Computed values

compound & space group & system & expt. & theory & remark & volume [Å³/atom] \\
\hline
intermetallic Fe$_{2}$CoCu & Pmmm & - & - & PET-OMat-S (machine-learned potential) & - & 11.4 \\
intermetallic Ru$_{5}$Pt$_{3}$ & P$\bar{6}$m2 & (0001) biaxial strain, ε = +2% & - & r²SCAN & - & 14.6 \\
MnO (manganese monoxide) & R$\bar{3}$m & - & MnO (Fm-3m): volume 10.97 Å³/atom (diffraction) & PBEsol+U & - & 11.0 \\
TaAl2 & Cmmm & - & - & AM05 & - & 15.8 \\
SnWSe4 & P-6m2 & - & - & rev-vdW-DF2 & - & 23.1 \\
cubic perovskite BaMoO3 & Pm-3m & - & - & PBE & - & 13.5 \\
Ba$_{2}$TiSi$_{2}$O$_{8}$ & P4bm & (001) biaxial strain, ε = +3% & unstrained Ba2TiSi2O8 (P4bm): volume 14.54 Å³/atom (diffraction) & PBE & - & 15.6 \\
simple cubic Bi & Pm-3m & - & Bi (R-3m): volume 35.38 Å³/atom (diffraction) & r2SCAN+D3(BJ) & - & 33.7 \\
In2Ga3AlAs6 & P3m1 & - & - & SevenNet-0+D3(BJ) (machine-learned potential) & - & 24.7 \\
Si2GeSn & P3m1 & - & - & PBE & - & 24.9 \\
ordered Mg$_{0.25}$Cd$_{0.5}$Zn$_{0.25}$S & Pmmm & - & - & SevenNet-0 (machine-learned potential) & - & 19.2 \\
copper manganese antimonide CuMnSb & I$\bar{4}$m2 & [001] axis strained uniaxially by -2% & - & PET-OMat-S (machine-learned potential) & - & 18.9 \\
intermetallic TaW$_{4}$ & C2/m & (001) biaxial strain, ε = -1.2% & - & PBEsol & - & 15.8 \\
AlBNSb & P$\bar{6}$m2 & - & - & LDA & - & 19.3 \\
TiNi & P-6m2 & - & TiNi (P21/m): volume 13.68 Å³/atom (diffraction) & PBEsol & - & 13.1 \\
MgMn$_{2}$O$_{4}$ (magnesium manganese(III) oxide) & I4$_{1}$/a & - & MgMn2O4 (I41/amd): volume 10.88 Å³/atom (diffraction) & r²SCAN & not the ground state & 10.8 \\
Cd$_{4}$ZnHgSe$_{2}$Te$_{4}$ & P3m1 & - & - & PET-OMAD-S (machine-learned potential) & - & 31.2 \\
ScCuS2 & P3m1 & -2.4% uniaxial strain along [0001] & unstrained ScCuS2 (P3m1): volume 18.40 Å³/atom (diffraction) & RPBE & - & 18.8 \\
yttrium scandium aluminum nitride YSc$_{2}$Al$_{3}$N$_{6}$ & Cm & - & - & PET-OMat-S (machine-learned potential) & - & 10.7 \\
SnGe$_{2}$Te$_{3}$ & Immm & - & - & vdW-DF-cx & - & 28.6 \\
ScHg2SbO6 & Fm-3m & - & - & MACE-MPA-0 (machine-learned potential) & - & 13.3 \\
In3Al2As5 & I-4m2 & - & - & MACE-MPA-0+D3(BJ) (machine-learned potential) & - & 26.1 \\
YSc$_{2}$B$_{3}$N$_{6}$ & C2 & - & - & PET-OMat-S (machine-learned potential) & - & 13.3 \\
intermetallic TiMo & R$\bar{3}$m & 6 GPa & - & AM05 & - & 15.2 \\
scandium yttrium aluminum nitride ScYAlN$_{3}$ & I4mm & - & - & PBEsol & - & 11.6 \\
ordered Hf$_{0.75}$Ti$_{0.25}$O$_{2}$ & C222 & - & - & MACE-MPA-0+D3(BJ) (machine-learned potential) & - & 13.4 \\
CaCoCO$_{2}$ & P4/mmm & - & - & CHGNet 0.3.0 (machine-learned potential) & - & 10.6 \\
Sc4In3N7 & R3m & - & - & PET-OMAD-S (machine-learned potential) & - & 11.7 \\
As$_{3}$Sb & Pm & 2 GPa & - & PET-OMAD-S+D3(BJ) (machine-learned potential) & - & 21.3 \\
BaCeNCl3 & Ima2 & +3.6% biaxial strain in the (001) plane & - & PET-OMat-S (machine-learned potential) & - & 28.1 \\
ordered Ba$_{0.5}$Sr$_{0.5}$ZrO$_{3}$ & P4/mmm & 6 GPa & - & rigid-ion Morse (force field) & - & 14.1 \\
MnNi & Amm2 & +3% uniaxial strain along [010] & unstrained MnNi (P4/mmm): volume 11.89 Å³/atom (diffraction) & MEAM (force field) & - & 11.8 \\